{"compound": "BaLa2S6", "space_group": "Pmn21", "method": "r²SCAN+rVV10", "formation energy [eV/atom]": -2.0}
{"compound": "RbLi2I3", "space_group": "P-4m2", "method": "r²SCAN+rVV10", "bulk modulus [GPa]": 16}
{"compound": "Ba2RhNbO6", "space_group": "Cmcm", "method": "r2SCAN", "energy above competing phases [meV/atom]": 50}
{"compound": "BaNiC2", "space_group": "P4/nmm", "method": "r2SCAN", "bulk modulus [GPa]": 63}
{"compound": "Ca2F7Lu", "space_group": "P-1", "method": "r2SCAN", "volume [Å³/atom]": 12}
{"compound": "PdPo2Rb2", "space_group": "Immm", "method": "r2SCAN", "electronic permittivity by r2SCAN": 8.14}
{"compound": "ordered Mg0.25Zn0.75Se", "space_group": "P-43m", "method": "r2SCAN", "net magnetic moment [μB/atom]": 0.0}
{"compound": "Au6BaU2", "space_group": "P6/mmm", "method": "PBE", "largest atomic moment [μB]": 2.15, "magnetisation [T]": 0.00, "size of the spin polarisation at Fermi level [%]": 0.0, "lead of parallel spins over the best other order [meV per magnetic atom]": -6.9}
{"compound": "CsI4KTe", "space_group": "P-1", "method": "r2SCAN", "density [g/cm³]": 3.76, "cohesive energy [eV/atom]": 2.31}
{"compound": "Hf6LuSc2", "space_group": "Cmcm", "method": "r2SCAN", "net magnetic moment [μB/atom]": 0.0}
{"compound": "demicheleite-(I) (BiSI)", "space_group": "Pnma", "method": "r2SCAN", "volume [Å³/atom]": 33, "experiment": "volume 29.62 Å³/atom (diffraction)"}
{"compound": "Al2As2KNi4", "space_group": "P4/mmm", "method": "r2SCAN", "net magnetic moment [μB/atom]": 0.0}
{"compound": "GeRh2Te2", "space_group": "P63/mmc", "method": "r²SCAN+rVV10", "formation energy [eV/atom]": -0.4}
{"compound": "Hf2Os3W", "space_group": "P63/mmc", "method": "PBE", "shear modulus [GPa]": 79, "Young's modulus [GPa]": 215}
{"compound": "CrCsI4K", "space_group": "P42/mmc", "method": "r2SCAN", "density [g/cm³]": 3.58, "energy above competing phases [meV/atom]": 47, "cohesive energy [eV/atom]": 2.66}
{"compound": "Eu2H2S", "space_group": "P-3m1", "method": "r2SCAN", "volume [Å³/atom]": 19}
{"compound": "Al2CaLa2Mg", "space_group": "Cmmm", "method": "PBE", "volume [Å³/atom]": 28}
{"compound": "CoCsI3", "space_group": "P63/mmc", "method": "PBE", "volume [Å³/atom]": 40}
{"compound": "Li3Cr2O5", "space_group": "P1", "method": "r²SCAN+U", "density [g/cm³]": 4.01, "energy above competing phases [meV/atom]": 23}
{"compound": "Pb(OH)I", "space_group": "Pnma", "method": "r2SCAN", "net magnetic moment [μB/atom]": 0.0}
{"compound": "Co6Fe3Ge3O16", "space_group": "Cm", "method": "r²SCAN+U", "volume [Å³/atom]": 11}
{"compound": "B4Mo3", "space_group": "Immm", "method": "r2SCAN", "bulk modulus [GPa]": 322}
{"compound": "PuCm2O5", "space_group": "R-3m", "method": "r2SCAN", "volume [Å³/atom]": 14}
{"compound": "K6Mn9O24Te4", "space_group": "P-1", "method": "r²SCAN+U", "density [g/cm³]": 4.24, "energy above competing phases [meV/atom]": 81}
{"compound": "Cu2GdI5", "space_group": "I4/m", "method": "r2SCAN", "density [g/cm³]": 5.43, "energy above competing phases [meV/atom]": 73, "cohesive energy [eV/atom]": 3.11}
{"compound": "MgS", "space_group": "F-43m", "method": "r2SCAN", "calculated band gap [eV]": 4.2}
{"compound": "Ge2K2O7Zr", "space_group": "C2/c", "method": "r2SCAN", "volume [Å³/atom]": 14, "experiment": "volume 14.42 Å³/atom (diffraction)"}
{"compound": "As2GeLi2Mg4", "space_group": "P-3m1", "method": "r2SCAN", "formation energy [eV/atom]": -0.7}
{"compound": "Ba5C2O10Sr", "space_group": "P1", "method": "r2SCAN", "volume [Å³/atom]": 15}
{"compound": "tetragonal BFe2", "space_group": "I4/mcm", "method": "PBE", "net magnetic moment [μB/atom]": 1.2, "experiment": "saturation moment per atom 1.28 μB (Al2Cu type, bulk magnetic measurements)"}
{"compound": "Na2Se3", "space_group": "Cmc21", "method": "r²SCAN+rVV10", "net magnetic moment [μB/atom]": 0.0}
{"compound": "Cl8Mn3", "space_group": "C2/m", "method": "r²SCAN+rVV10", "volume [Å³/atom]": 23}